At the r2SCAN+D3(BJ) level, cubic BeLiP (space group F$\bar{4}$3m, No. 216) shows an energy of formation of -0.59 eV per atom.
According to GFN1-xTB (tight binding), TiS2 (space group P42/mnm) (remark: doubtful: it relaxed to a cell whose proportions differ from the given one's by over 8%) has a volume of 18.2 Å³ per atom. As measured, TiS2 (C2/m) has a volume of 39.12 Å³/atom (diffraction).